Calculated properties

crystal	symmetry	theory	remark	result	experimental value
C12H14O4Zn	Cc	HSE	-	computed minimum direct band gap 6.37 eV; computed energy gap including spin-orbit interaction 6.37 eV	-
(NH4)2SiF6	P63mc	r2SCAN+rVV10	-	computed minimum direct band gap 7.83 eV	-
Ba2Se3	Cmc2_1	r2SCAN+rVV10	-	computed minimum direct band gap 1.64 eV	-
CdTlKF4	I4mm	HSE	-	computed minimum direct band gap 5.15 eV; computed energy gap including spin-orbit interaction 4.94 eV; computed lowest direct bandgap including spin-orbit interaction 4.94 eV	-
PdYF7	P2_1/c	HSE	-	computed minimum direct band gap 4.12 eV; computed energy gap including spin-orbit interaction 4.09 eV	-
C2H10O3S	P2_1/c	HSE	-	computed minimum direct band gap 6.54 eV; computed energy gap including spin-orbit interaction 6.43 eV	-
FeMnLa2O6	P-1	r2SCAN+U	-	computed minimum direct band gap 1.65 eV	-
FeDyO3	Pnma	HSE	4f levels left out	computed minimum direct band gap 3.65 eV	FeDyO3 (Pnma): band gap 2.1 eV (nanostructure)
PbLi2K2O4	C2/m	HSE	-	computed minimum direct band gap 3.20 eV; computed energy gap including spin-orbit interaction 3.03 eV; computed lowest direct bandgap including spin-orbit interaction 3.20 eV	-
Sc3SeBr7	P3m1	HSE	-	computed minimum direct band gap 3.46 eV; computed energy gap including spin-orbit interaction 3.31 eV; computed lowest direct bandgap including spin-orbit interaction 3.32 eV	-
AmY6O12	R-3	HSE	-	computed minimum direct band gap 2.00 eV	-
AgK2F3	Immm	HSE	-	computed minimum direct band gap 4.27 eV; computed energy gap including spin-orbit interaction 4.10 eV	-
Cu4(PO4)3	P-1	HSE	-	computed minimum direct band gap 1.52 eV	-
FeK3Rb3Br8	C2/m	HSE	-	computed minimum direct band gap 3.85 eV	-
Bi4Ge3O12	I-43d	HSE	-	computed minimum direct band gap 4.99 eV; computed energy gap including spin-orbit interaction 4.47 eV; computed lowest direct bandgap including spin-orbit interaction 4.52 eV	band gap 4.1 eV (eulytite, 298 K, approximate)
KCrSnSe4	Pm	HSE	-	computed minimum direct band gap 1.54 eV; computed energy gap including spin-orbit interaction 1.05 eV	-
MoVCrO6	P4_2nm	HSE	-	computed minimum direct band gap 1.12 eV	-
GaVSe3	Pnma	r²SCAN	-	computed minimum direct band gap 0.06 eV	-
Mg3K2F8	C2/m	r²SCAN	-	computed minimum direct band gap 7.48 eV	-
Co2CuRbBr8	P-3	HSE	-	computed minimum direct band gap 0.57 eV	-
AgYTe2	P2_1/c	HSE	-	computed minimum direct band gap 1.06 eV; computed energy gap including spin-orbit interaction 0.85 eV; computed lowest direct bandgap including spin-orbit interaction 0.85 eV	-
Mn3GeI8	R-3m	r2SCAN+U+rVV10	-	computed minimum direct band gap 2.70 eV; computed energy gap including spin-orbit interaction 2.59 eV	-
C18H28N2O2	P-1	HSE	-	computed minimum direct band gap 4.42 eV; computed energy gap including spin-orbit interaction 4.24 eV	-
WLuBa2O6	R-3m	HSE	-	computed minimum direct band gap 1.32 eV	-
SnGe3S4	Pm	HSE	-	computed minimum direct band gap 1.78 eV; computed energy gap including spin-orbit interaction 1.47 eV; computed lowest direct bandgap including spin-orbit interaction 1.77 eV	Ge0.75Sn0.25S (Pnma): smallest direct gap 1.43 eV (nanostructure, diffuse reflectance), band gap 1.4 eV (nanostructure, diffuse reflectance)
Fe3CrSb2(PO4)6	R3	r2SCAN+U	-	computed minimum direct band gap 2.32 eV; computed energy gap including spin-orbit interaction 2.28 eV	-
PaPdKS3	Cmcm	HSE	-	computed minimum direct band gap 1.71 eV; computed energy gap including spin-orbit interaction 1.40 eV; computed lowest direct bandgap including spin-orbit interaction 1.54 eV	-
KFeS2O8	P-3	HSE	-	computed minimum direct band gap 3.73 eV	-
SnMg2Rb3Cl9	P-3m1	r2SCAN+rVV10	-	computed minimum direct band gap 3.95 eV; computed energy gap including spin-orbit interaction 3.50 eV	-
PaDyS4	P2/m	r2SCAN+rVV10	4f levels left out	computed minimum direct band gap 1.70 eV; computed energy gap including spin-orbit interaction 1.41 eV; computed lowest direct bandgap including spin-orbit interaction 1.49 eV	-
Rb2Tm2PuS6	C2/m	HSE	4f levels left out	computed minimum direct band gap 2.20 eV	-
CsBaFe2Br8	P1	HSE	-	computed minimum direct band gap 1.40 eV	-